Calculated properties

[r2SCAN meta-GGA] triclinic Li4 O7 Ta2 [#2]: volume per atom = 10.3 Å³/atom
[r2SCAN meta-GGA] cubic Au2 Sn1 Y1 [#225]: volume per atom = 21.4 Å³/atom
[HSE06+D3] HfSnS4 [P2/m]: volume per atom = 21.7 Å³/atom
[rev-vdW-DF2] tetragonal Ba1 Mg1 Si1 [#129]: volume per atom = 27.8 Å³/atom; vs expt.: volume = 27.88 Å³/atom (diffraction)